First-principles data

TaNb3AsP3 (Cm), +3% biaxial strain in the (001) plane, other dimensions held
functional: PBEsol
remark: doubtful
density of states within about 0.2 eV of the Fermi energy: 0.157 states/eV per atom

GeRuSi (F-43m)
functional: PBEsol
volume: 15.9 Å^3/atom

ordered Cd0.75Zn0.25O (P1)
functional: MACE-MPA-0 (machine-learned potential)
remark: doubtful: the cells may differ in a second way, such as a distortion that only some of them made, so their differences needn't come from the stated change
enthalpy of formation: -1.20 eV atom⁻¹

FeTaTe4 (P2/m)
functional: LDA
magnetic moment per atom: 0.17 μB per atom

Zr4C3N (R-3m)
functional: PBE+rVV10L
volume: 12.8 Å^3/atom

Mg2BeZn3Te6 (P3m1)
functional: PET-MAD-S 1.6 (machine-learned potential)
arithmetic mean of the Voigt and Reuss shear moduli: 20.25 GPa
Young's modulus (Voigt–Reuss–Hill average): 52.50 GPa
elastic modulus C11: 73.51 GPa
elastic modulus C12: 27.45 GPa
elastic modulus C13: 24.53 GPa
elastic modulus C33: 87.00 GPa

cubic SZO
functional: HSEsol
calculated direct band gap: 5.215 eV

Bi2O2Se (bismuth oxyselenide) (I4/mmm)
functional: MACE-MPA-0 (machine-learned potential)
volume: 19.1 Å^3/atom
experimental value: volume = 18.49 Å³/atom (diffraction)

InB2N3 (Cmc21), +1.5% biaxial strain in the (100) plane
functional: r²SCAN
volume: 8.5 Å^3/atom

PtPdNi2Ge4 (Pm), (001) plane strained biaxially by -1%
functional: r²SCAN
first-shell Pt bond distance (max.): 2.942 Å
out-of-plane strain normal to (001): 1.089 %

LiSbO3 (lithium antimonate) (R-3), (11-20) plane strained biaxially by -3%
functional: PBE
remark: doubtful
hole effective mass (harmonic mean over directions): 3.523 mₑ

InAlP2 (P-4m2)
functional: revTPSS
volume: 23.0 Å^3/atom